1. B20 AlPt, +1% strain applied along the [110] axis: HSEsol density of states within about 0.2 eV of the Fermi level 0.149 states/eV per atom, energy relative to the unstrained cell 0.991 meV/atom, uniaxial stress, positive in tension 2.289 GPa
2. Al₂MoTa₂W₃ in Pm, No. 6: PET-OMat-S (machine-learned potential) formation energy -0.11 eV per atom
3. FeMn₂Si₂ in Immm, No. 71, at the lattice parameters of FeTi₂Si₂: r2SCAN meta-GGA mean distance to the nearest neighbour 2.381 Å, mean distance from the Mn site to its 15 nearest neighbours 2.880 Å
4. Cu₉GeIn₂ in P4/mmm, No. 123, biaxial ε∥ = -1%, (110) plane: BEEF-vdW theoretical band gap 0.00 eV
5. Br₅IrNa₂ in P4/mmm, No. 123: DFT-LDA density of states within about 0.2 eV of the Fermi level 0.433 states/eV per atom
6. Ra2Sr2SiGe in P-4m2, on the lattice of Ba2Sr2SiGe: PET-MAD-S 1.6 (machine-learned potential) shear modulus (Hill average) 14.30 GPa, Young's modulus (Hill average) 37.51 GPa, elastic constant C11 51.04 GPa, elastic constant C12 32.81 GPa, elastic constant C13 15.36 GPa, elastic constant C33 69.35 GPa
7. C₆H₁₈N₈O₆S₂ in P1̄, No. 2, biaxial ε∥ = -1.2%, (001) plane: rVV10 energy relative to the unstrained cell 0.296 meV/atom, mean in-plane stress, positive in tension -0.494 GPa
8. lanthanum fluoride sulfide (LaSF) in P4/nmm, No. 129, biaxial ε∥ = +0.5%, (001) plane: GGA-PBEsol theoretical smallest direct gap 1.317 eV; vs observed: unstrained LaSF (P4/nmm): band gap = 2.71 eV (powder, diffuse reflectance)
9. GaNaTe₂ in R3̄m, No. 166: DFT-LDA reflectance at 589 nm 41.35 %, refractive index at 589 nm 3.833, extinction coefficient at 589 nm 1.669, refractive index at 193 nm 1.019, extinction coefficient at 193 nm 2.074
10. Ba₂O₆SrW in C2/m, No. 12: MGGAC theoretical band gap 3.52 eV
11. K2ZrF6 in P-62m: TPSSh theoretical smallest direct gap 8.156 eV
12. Ge₆HfNi₆ in P6/mmm, No. 191: GGA-PBEsol lattice constant a 5.037 Å, lattice constant c 7.730 Å, density 9.448 g/cm³, mean distance to the nearest neighbour 2.440 Å
13. As₂CsMg₄Sb in P4/mmm, No. 123, (100)-plane biaxial strain: +2%, cell clamped out of plane: r2SCAN meta-GGA theoretical smallest direct gap 1.363 eV
14. C₂H₆Br₂SSe in P2₁/c, No. 14, external pressure of 0.5 GPa: TASK theoretical smallest direct gap 2.962 eV
15. C₄CoCsO₄ in I4̄, No. 82: GGA-PBEsol formation energy -0.86 eV per atom
16. Co₂NiPt in P4/mmm, No. 123: PET-OMat-S (machine-learned potential) elastic constant C44 130.4 GPa, Poisson's ratio (Hill average) 0.267, longitudinal speed of sound in a polycrystal 4.996 km/s, transverse speed of sound in a polycrystal 2.819 km/s, elastic Debye temperature 405.7 K